Calculated properties

## Fe2Pt3Ni3 (P-4m2)
PBE results
formation enthalpy: -0.18 eV atom⁻¹

## Al5InGa2Sb2As6 (Pm)
PET-MAD-S 1.6 (machine-learned potential) results
remark: without LO-TO splitting
top zone-centre optical mode: 364 cm-1

## ordered InP0.5As0.5 (P3m1), -1.5% uniaxial strain along [0001], other dimensions held
HSE06@PBE results
calculated bandgap: 0.92 eV

## CaC2 (I4/mmm)
PBEsol results
remark: without LO-TO splitting
top zone-centre optical mode: 1865 cm-1
measured: highest zone-centre phonon 1858 cm⁻¹ (Raman)

## In2Al3As4Sb (Cm), on the lattice of Ga2Al3As4Sb
PBEsol results
harmonic average of the effective mass of holes over crystal directions: 0.180 m0

## PbScSbBr2 (P-6m2)
r2SCAN+rVV10 results
calculated bandgap: 0.86 eV

## ordered TiGe0.5Si0.5O4 (C2/m)
r2SCAN results
volume: 9.5 Å^3/atom

## AlInO3 (R32)
MACE-MPA-0 (machine-learned potential) results
remark: without LO-TO splitting
top zone-centre optical mode: 655 cm-1

## SnTiBa2O6 (Fm-3m), -0.8% biaxial strain in the (001) plane
PBEsol results
ε(0): 30.0

## T′-CuPr2O4
PBE results
volume: 13.4 Å^3/atom
measured: volume 13.69 Å³/atom (diffraction)

## Fe4Ru4La3B6 (Fmm2), +4.5% shear strain between [010] and [100]
PBEsol results
DOS near E_F (about ±0.4 eV): 0.754 states/eV per atom
spin polarization P close to the Fermi level: -24.97 %
maximum atom-resolved spin moment: 1.438 μB
ΔE vs. the undeformed cell: 5.845 meV/atom
shear component of the stress tensor: 3.258 GPa

## SnWSe4 (P3m1)
rev-vdW-DF2 results
DOS near E_F (about ±0.2 eV): 0.294 states/eV per atom

## NdMnO3 (Pm-3m)
WC results
remark: not the ground state
total magnetic moment per atom: 1.32 Bohr magnetons per atom

## CsCl-type CsF
PBE+SOC results
volume: 25.0 Å^3/atom
measured: CsF (Fm-3m): volume 27.11 Å³/atom (diffraction)

## LaNaO2 (R-3m)
PBE results
remark: doubtful; without LO-TO splitting
top zone-centre optical mode: 414 cm-1

## BiSbSe2Te, two-dimensional structure, +2.25% biaxial strain in its plane
LDA results
valence band maximum below the vacuum level: 5.90 eV